Computed values

We ran r2SCAN on TiAs2-type HfSb2(010) (11.2 Å thick film) and found that its mean nearest-neighbour distance is 2.930 Å, its vertical distance between the film's topmost and bottommost nuclei is 10.67 Å and its shortest interatomic contact is 2.895 Å. When neutral cobalt on the niobium site (Co_Nb) in CuCo2Nb in Fm-3m, #225 (relative to the pure elements, supercell of 32 atoms) is calculated with AM05 (remark: doubtful: it includes the strain energy of another functional's geometry), the ΔEf is 1.76 eV. When a sodium dopant on a germanium site (Na_Ge) in CuAl2-type FeGe2 (1/16 substitution) is calculated with r2SCAN+rVV10 (remark: doubtful: it includes the strain energy of another functional's geometry), the energy of substitution is 0.61 eV. When a neutral vacancy on the scandium sublattice (V_Sc) in AlScMgO4 in Imma, #74 (28-site supercell) is calculated with vdW-DF-cx, the calculated widest gap in the density of states around EF is 3.220 eV and the calculated HOMO-LUMO energy gap ΔEHL is 0.000 eV. When Zn2Cu2Ca(100) in I4/mmm, #139 (4.1 Å thick film) is calculated with r2SCAN, the D(E) averaged from about 0.2 eV below to about 0.2 eV above EF is 0.406 states/eV per atom. When a neutral Au vacancy in Ba2AgAuAs2 in P-6m2 (24-atom cell, from the pure elements) is calculated with r2SCAN-L (remark: doubtful: it includes the strain energy of another functional's geometry), the ΔEf is 0.79 eV. When bulk AlTi3 (P63/mmc) is measured, the band gap is 0 eV (metallic, no gap). We ran HSE06 on AlTi3(100) in I4/mmm, #139 (7.9 Å thick film) and found that its calculated energy gap is 0.00 eV. We ran HSE12s+SOC on a two-dimensional crystal of ReWTaS6 in Cm, #8 (3-layer) (remark: doubtful) and found that its IP is 5.59 eV. When Cu3Ba2O5(100) in Cmmm, #65 (4.0 Å thick film) is calculated with optPBE-vdW (remark: doubtful: it includes the strain energy of another functional's geometry), the surface energy γ is 0.78 J m-2. We ran PBEsol on Y6Ge3Se2Te in C2/m, #12 and found that its D(E) averaged from about 0.4 eV below to about 0.4 eV above EF is 0.270 states/eV per atom. When Ga3Pd2Mg2(001) in C2/m, #12 (18.6 Å thick film) is calculated with HSE06, the workfunction is 4.15 eV. When ZnNiHfMg(110) in F-43m, #216 (11.1 Å thick film) is calculated with r2SCAN, the calculated energy gap is 0.00 eV. When Nb3Ta2TiC3 in R3, #146 is calculated with HISS, the D(E) averaged from about 0.4 eV below to about 0.4 eV above EF is 0.300 states/eV per atom. We ran PBEsol on a sulfur dopant on a selenium site (S_Se) in shandite-type In2Ni3Se2 (1/8 substitution) and found that its D(E) averaged from about 0.4 eV below to about 0.4 eV above EF is 0.498 states/eV per atom. We ran PBEsol on an indium dopant on a cadmium site (In_Cd) in ordered Cd0.5Hg0.5S in I-42d, #122 (1/8 substitution) and found that its calculated HOMO-LUMO energy gap ΔEHL is 0.000 eV. We ran PBEsol on W2MoNb in Imm2, #44 and found that its D(E) averaged from about 0.4 eV below to about 0.4 eV above EF is 0.449 states/eV per atom, its Hill shear modulus is 124.1 GPa, its E_VRH is 323.8 GPa, its highest phonon frequency at q = 0 for the cell used in the calculation is 266.0 cm⁻¹, its formation energy referenced to the Immm phases of NbMo3 and NbW3 is 9.262 meV per atom and its Poisson's ratio (Voigt–Reuss–Hill average) is 0.304. We ran rev-vdW-DF2 on NbRh in Pmma and found that its D(E) averaged from about 0.4 eV below to about 0.4 eV above EF is 0.894 states/eV per atom. When the (100) surface of Ga3Al2As5 in I-4m2 (4.0 Å film) is calculated with HSE06, the surface energy γ is 0.58 J m-2. We ran r2SCAN on a neutral vacancy on the germanium sublattice (V_Ge) (next to 5 Mo and 5 W) in ordered W2.5Mo2.5Ge3 in P1, #1 (32-site supercell) and found that its D(E) averaged from about 0.4 eV below to about 0.4 eV above EF is 0.554 states/eV per atom. When a bismuth dopant on a selenium site (Bi_Se) in a sheet of ZrSeTe (1/12 substitution) is calculated with PBEsol (remark: doubtful), the energy of substitution is 2.46 eV. Experiment gives bulk Ba2InO3F (P4/nmm) a band gap of 4.28 eV (powder, diffuse reflectance). We ran r2SCAN on the (100) surface of Ba2InO3F in P4/nmm (4.2 Å film) and found that its calculated energy gap is 2.21 eV. We ran r2SCAN on an iridium dopant on a ruthenium site (Ir_Ru) (next to 6 Sc and 2 Sn) in SnRu3Sc2 in P-3m1, #164 (1/18 substitution) and found that its energy of substitution is -0.97 eV. When Ce4N2Se3(010) in C2/c, #15 (9.9 Å thick film) is calculated with PBEsol, the calculated energy gap is 0.00 eV. When Sr2Zn3Ga4Si in P-4m2 is calculated with r2SCAN+rVV10, the D(E) averaged from about 0.4 eV below to about 0.4 eV above EF is 0.300 states/eV per atom. When ordered W0.5Mo0.5Si in P4mm, #99 is calculated with r2SCAN+SOC, the calculated energy gap is 0.00 eV. We ran PET-OMAD-S+D3(BJ) (machine-learned potential) on Cd4BeSe4S in I-4, #82 and found that its θD^el is 216.7 K. We ran r2SCAN on Ag3Te(10-11) in P63/mmc, #194 (10.6 Å thick film) and found that its surface energy γ is 0.20 J m-2. We ran r2SCAN+rVV10 on Mg3Ni2PdGa3 in P-6 and found that its D(E) averaged from about 0.4 eV below to about 0.4 eV above EF is 0.429 states/eV per atom. When a cadmium dopant on a selenium site (Cd_Se) in beta-InSe (1/16 substitution) is calculated with LDA (remark: doubtful: it includes the strain energy of another functional's geometry), the energy of substitution is 2.50 eV. We ran r2SCAN on CuNi3(100) in Imm2, #44 (4.9 Å thick film) and found that its magnetization M is 0.56 μB per atom. We ran r2SCAN+rVV10 on Hf3S3Se2Te in Cm and found that its cell volume per atom is 24.8 A^3/atom. We ran r2SCAN on Zr2Sc3N4 in R-3m, #166 and found that its D(E) averaged from about 0.2 eV below to about 0.2 eV above EF is 0.315 states/eV per atom.